Computed values

Compound, Symmetry, Case, Theory, Remark, Theoretical maximum gap around the Fermi energy [eV], Theoretical gap between the highest occupied and lowest unoccupied levels [eV], lab value
tetragonal PbSi4C5, "I-4, tetragonal", "neutral Si_i center, 30-atom cell", PBE0@PBE, doubtful, 1.073, 1.073, -
NaCaHSiO4, P21, "neutral O vacancy (site 1 of 4), 32-atom cell", PBE0@PBE, -, 5.027, 5.027, -
hexagonal SnSSe, "P6_3mc, hexagonal", "neutral V_Se center, under +1.6% of biaxial strain in the (0001) plane (on the ordered crystal's own axes), 24-atom cell", HSE06, -, 0.771, 0.771, "SnSSe (alloy, P-3m1): band gap = 1.59 eV (nanostructure, diffuse reflectance)"
rhombohedral LiAuF6, "R-3, rhombohedral", "Ag_Au center, 1 in 4", HSE06, -, 2.995, 2.995, -